First-principles data

compound	space group	case	functional	result	observed
MnAl	Pm-3m	Pt substituting for Mn, 6.25% Pt	DFT (r2SCAN)	unit-cell parameter a 3.035 Å; average nearest-neighbor distance at the 8-coordinate dopant site 2.621 Å	-
ScCoTiSi2	C2/m	-	DFT (r2SCAN)	unit-cell parameter a 9.522 Å; b 3.885 Å; c 9.178 Å; density ρ 4.674 g/cm^3; mean nearest-neighbour (NN) spacing 2.409 Å; conventional unit cell angle β 119.5 °	-
Y3IrNi2Al3	P31m	-	DFT (r2SCAN)	unit-cell parameter a 7.033 Å; c 3.904 Å	-
MoO3	No. 52	N at the O position (next to 2 Mo), 1 out of 24	hybrid DFT (HSE06)	unit-cell parameter a 5.620 Å; b 7.257 Å; c 5.613 Å; average nearest-neighbor distance at the 2-coordinate dopant site 1.925 Å; relative change in mean atomic volume 1.114 %	-
Mg3RhIn3	P63/mmc	Zn substituting for In, 1 in 12	DFT (r2SCAN)	unit-cell parameter a 8.584 Å; c 4.451 Å; average nearest-neighbor distance at the 11-coordinate dopant site 3.036 Å; relative change in mean atomic volume -1.978 %	-
U3Cu4Ge4	No. 12	Pb at the Ge position (6-fold site), 1 out of 12	DFT (PBEsol)	unit-cell parameter a 7.739 Å; b 13.66 Å; c 4.324 Å; average nearest-neighbor distance at the 6-coordinate dopant site 2.698 Å; relative change in mean atomic volume 1.843 %	-
ZrTiTe4	No. 10	Sn at the Te position (next to 1 Ti and 2 Zr), 1 out of 16	r2SCAN+D3(BJ)	unit-cell parameter a 6.598 Å; b 3.840 Å; c 6.681 Å; average nearest-neighbor distance at the 3-coordinate dopant site 3.045 Å; relative change in mean atomic volume -2.352 %	-
W3GeSi5	No. 107	-	DFT (r2SCAN)	unit-cell parameter a 3.231 Å; c 23.61 Å; density ρ 10.31 g/cm^3; mean nearest-neighbour (NN) spacing 2.590 Å; minimum nearest-neighbour distance 2.561 Å	-
Ta4Ru5Zn	No. 123	-	DFT (r2SCAN)	unit-cell parameter a 3.158 Å; c 15.31 Å; density ρ 14.08 g/cm^3; mean nearest-neighbour (NN) spacing 2.684 Å; minimum nearest-neighbour distance 2.632 Å	-
Hf4ZnInN2	No. 187	-	DFT (r2SCAN)	unit-cell parameter a 3.236 Å; c 14.21 Å	-
SrB2MnO6	No. 148	-	DFT (r2SCAN)	unit-cell parameter a 4.791 Å; c 16.35 Å	-
Tl5Te2Br	I4/mcm	-	DFT (r2SCAN)	unit-cell parameter a 9.126 Å; c 13.16 Å	-
tellurantimony (Sb2Te3)	-	Ni at the Sb position, 1 out of 14	r2SCAN+rVV10	unit-cell parameter a 4.240 Å; c 30.78 Å; average nearest-neighbor distance at the 6-coordinate dopant site 2.787 Å; relative change in mean atomic volume -2.604 %	-
Hf2CuGe2	No. 12	-	DFT (r2SCAN)	unit-cell parameter a 10.09 Å; b 3.845 Å; c 9.662 Å; density ρ 11.25 g/cm^3; mean nearest-neighbour (NN) spacing 2.522 Å; conventional unit cell angle β 117.0 °	-
Ba2CaAu	No. 123	Zn at the Au position, 1 out of 8	DFT (r2SCAN)	unit-cell parameter a 4.055 Å; c 10.39 Å; average nearest-neighbor distance at the 8-coordinate dopant site 3.462 Å; relative change in mean atomic volume 0.099 %	-
WRu2Ni	No. 123	Au at the Ni position, 1 out of 8	DFT (r2SCAN)	unit-cell parameter a 3.841 Å; c 3.657 Å; average nearest-neighbor distance at the 12-coordinate dopant site 2.728 Å; relative change in mean atomic volume 1.471 %	-
Cu4O3	I41/amd	-	DFT (r2SCAN)	unit-cell parameter a 5.803 Å; c 9.845 Å	a = 5.837, c = 9.932 Å
FePd7	No. 225	Ru at the Fe position, 1 out of 4	DFT (r2SCAN)	unit-cell parameter a 7.789 Å; average nearest-neighbor distance at the 12-coordinate dopant site 2.772 Å; relative change in mean atomic volume 0.537 %	-
Ca2CuZn4Ge3	C222	-	DFT (PBEsol)	unit-cell parameter a 5.750 Å; b 5.757 Å; c 10.78 Å	-
WCr2	-	(10-10) film, about 8 Å thick	DFT (PBEsol)	unit-cell parameter a 4.759 Å; b 7.796 Å; mean nearest-neighbour (NN) spacing 2.363 Å; height difference Δz between the highest and lowest atoms 6.972 Å	-
CdInGaO4	No. 8	-	hybrid DFT (HSE06)	unit-cell parameter a 10.85 Å; b 6.171 Å; c 6.387 Å	-
Cu3Ge	P63/mmc	Ni substituting for Cu, 1 in 18	DFT (r2SCAN)	unit-cell parameter a 5.211 Å; c 4.175 Å; average nearest-neighbor distance at the 12-coordinate dopant site 2.575 Å; relative change in mean atomic volume -0.684 %	-
Pt2NiCuAl6	No. 156	Ge at the Al position (next to 3 Cu and 3 Pt), 1 out of 24	DFT (r2SCAN)	unit-cell parameter a 4.157 Å; c 10.10 Å; average nearest-neighbor distance at the 6-coordinate dopant site 2.535 Å; relative change in mean atomic volume 0.165 %	-
MgV2O4	No. 160	-	DFT (PBEsol)	unit-cell parameter a 5.845 Å; c 14.74 Å	-